Computed values

| Crystal | Space group | Case | Method | Remark | Result | experiment |
|---|---|---|---|---|---|---|
| rutile-type CaBr<sub>2</sub>(001) surface | P4<sub>2</sub>/mnm, #136 | 4.4 Å thick film | HSE06 | - | electron affinity 2.3 eV | - |
| NbAg<sub>3</sub>Te<sub>2</sub>S<sub>2</sub> | Cmm2, #35 | - | HSE06@PBE | - | calculated E<sub>gap</sub> 2.0 eV | - |
| SrFe2As2 | I4/mmm | (100) surface, 7.9 Å film | SevenNet-0 (machine-learned potential) | - | surface energy σ 1.0 J/m2 | - |
| MoWS<sub>2</sub>Se<sub>2</sub> | Cm, #8 | - | PBE+D3(BJ) | - | average interlayer spacing 6.229 Å | - |
| zinc-blende GaP(110) surface | F-43m, #216 | 11.7 Å thick film | WC | - | calculated minimum direct energy gap 1.672 eV | bulk GaP (F-43m): smallest direct gap = 2.78 eV (E0 end point of the alloy series) |
| Mn<sub>2</sub>Na<sub>2</sub>AsSb | P4mm, #99 | neutral Sb-site vacancy, 24-atom supercell | PBEsol+U | doubtful | net spin magnetisation per cell 0.023 μB; largest local spin magnetic moment μ<sub>spin</sub> 4.310 μB | - |
| ordered Sn<sub>0.2</sub>Si<sub>0.8</sub>C | P3m1, #156 | Ga at the Sn position, sublattice concentration 1/4 | PBE | - | calculated maximum gap around the Fermi energy 0.950 eV; calculated ε(lowest unoccupied) − ε(highest occupied) 0.000 eV | - |
| Mo<sub>2</sub>C | Pbcn, #60 | - | PET-OMAD-S (machine-learned potential) | - | cell volume per atom 12 Å^3/atom | - |
| β-Si<sub>3</sub>N<sub>4</sub>(0001) surface | - | 5.8 Å thick film | RPBE | - | calculated minimum direct energy gap 2.300 eV | bulk Si3N4 (γ, spinel, Fd-3m): band gap = 5.05 eV (direct) |
| Sn<sub>4</sub>LiNaAs<sub>4</sub> | P-1, #2 | Ga at the Sn position (site 1 of 2), sublattice concentration 1/12 | r2SCAN | - | N(E) within ~0.4 eV of E<sub>F</sub> 0.226 states/eV per atom | - |
| Li2Zn3Te4 | P-43m | - | SevenNet-0 (machine-learned potential) | - | enthalpy of formation -0.7 eV per atom | - |
| Al<sub>6</sub>MoTi | C2/m, #12 | Cd at the Al position (next to 8 Al, 3 Mo and 1 Ti), sublattice concentration 1/18 | PBEsol | - | substitutional energy 0.9 eV | - |